{"formula": "CoPdNi4", "sg": "Cmmm", "xc": "r2SCAN", "volume [Å³ per atom]": 11.4}
{"formula": "zinc blende beryllium selenide", "sg": "F-43m", "xc": "LDA", "direction-averaged optical dielectric constant": 6.134, "zero-frequency electronic refractive index (directional average)": 2.477, "extraordinary minus ordinary refractive index": 0.000, "experiment": "electronic permittivity 6.1"}
{"formula": "magnesium manganese zinc oxide MgMn2Zn4O7", "sg": "R3m", "case": "on the lattice of MgCd2Zn4O7", "xc": "r2SCAN", "magnetic moment per atom [μB/atom]": 0.71}
{"formula": "intermetallic RuCuAl6", "sg": "Cmmm", "xc": "LDA", "electronic density of states near the Fermi level (within about 0.2 eV) [states/eV per atom]": 0.393}
{"formula": "MgCu2SiS4", "sg": "I-42m", "case": "+0.75% biaxial strain in the (001) plane", "xc": "HSE06", "computed minimum direct band gap [eV]": 2.941, "experiment": "unstrained MgCu2SiS4 (orthorhombic, Pmn21): band gap 3.2 eV"}
{"formula": "Ga3AlPBi3", "sg": "Pmm2", "case": "on the lattice of Ga3AlPSb3", "xc": "PET-OMAD-S (machine-learned potential)", "lowest q = 0 optical phonon frequency ν_opt (minus sign if imaginary) [cm⁻¹]": 15.41}
{"formula": "Ba3Zr2SnO9", "sg": "P-3m1", "xc": "r2SCAN", "ρ [g/cm³]": 6.502, "⟨d_NN⟩ [angstrom]": 2.256, "length of lattice vector a [angstrom]": 5.909, "c-axis length [angstrom]": 7.238, "mean distance between the zirconium site and the 6 closest atoms [angstrom]": 2.098}
{"formula": "intermetallic HfCdGa2", "sg": "C2/m", "xc": "WC", "computed energy gap [eV]": 0.00}
{"formula": "Cs2Na2SIBr", "sg": "I4mm", "xc": "PBEsol", "remark": "without LO-TO splitting", "ω_max(Γ) [cm⁻¹]": 313}
{"formula": "MoTiCN", "sg": "P2/m", "xc": "HSE06", "computed energy gap [eV]": 0.00}
{"formula": "hafnium niobium nitride HfNbN", "sg": "Pmn2_1", "xc": "HSE06", "electronic density of states near the Fermi level (within about 0.2 eV) [states/eV per atom]": 0.168}
{"formula": "ordered In0.6Ga0.4P0.4Sb0.6", "sg": "R3m", "case": "+0.5% uniaxial strain along [0001]", "xc": "r2SCAN+D4", "volume [Å³ per atom]": 28.7}